Calculated properties

formula  symmetry  system  theory  remark  result  experiment
potassium tetrabromopalladate(II)  I4/mmm, #139  -  MACE-MPA-0 (machine-learned potential)  -  volume 33.1 Å³ per atom  K2PdBr4 (P4/mmm): volume = 33.79 Å³/atom (diffraction)
GeSb2S2Te2  R3m  +3% biaxial strain in the (0001) plane, other dimensions held  LDA  -  harmonic average of the effective mass of holes over crystal directions 0.298 m0; E_strain 16.90 meV/atom; mean in-plane stress σ_∥ (positive = tensile) 3.399 GPa  -
strontium lanthanum gallate  I4mm, #107  under biaxial strain of +1.5% in the (110) plane  GGA-PBEsol  -  volume 13.4 Å³ per atom  -
KGaBr3  R3c, #161  -  PET-OMat-S (machine-learned potential)  -  formation energy per atom -1.22 eV atom⁻¹  -
HfZr2Se6  C2/m, #12  uniaxial strain ∥ [100]: +2.4%, transverse dimensions constant  PBE+D3(BJ)  -  ⟨d_NN⟩ 2.683 angstrom; shortest center-to-vertex distance in the Hf coordination polyhedron 2.672 angstrom; largest Hf–ligand distance in the first coordination shell 2.684 angstrom  -
B2 NiMn  Pm-3m  on the lattice of NiAl  GGA-PBE  -  DOS near E_F (about ±0.2 eV) 0.740 states/eV per atom; spin polarization near the Fermi level -63.39 %; maximum atom-resolved spin moment 3.453 μ_B  -
CaPtBi  P-6m2, #187  P = 2 GPa  GGA-PBEsol  -  DOS near E_F (about ±0.2 eV) 0.236 states/eV per atom; Fermi-surface average of v_F 8.353 10⁵ m/s  -
CdZn3Se4  P-43m, #215  under biaxial strain of +1.6% in the (001) plane  GGA-PBEsol  -  volume 24.0 Å³ per atom  -
Cs4PtPdF12  R-3m, #166  -  GGA-PBE  -  lattice parameter along the a axis 6.526 angstrom; lattice constant c 31.97 angstrom; ρ 4.483 g/cm3; ⟨d_NN⟩ 2.252 angstrom  -
Sb2WO6  Aea2, #41  -  rSCAN  doubtful: it relaxed to a cell whose proportions differ from the given one's by over 8%  harmonic average of the effective mass of holes over crystal directions 1.350 m0  -
InAl4Sb5  R3m, #160  P = 1 GPa  r²SCAN  -  relative volume change -1.787 %  -
TaCrP2  P3m1, #156  -  GGA-PBE  -  DOS near E_F (about ±0.2 eV) 0.714 states/eV per atom; Fermi-surface average of v_F 1.747 10⁵ m/s; spin polarization near the Fermi level 46.35 %; maximum atom-resolved spin moment 1.709 μ_B  -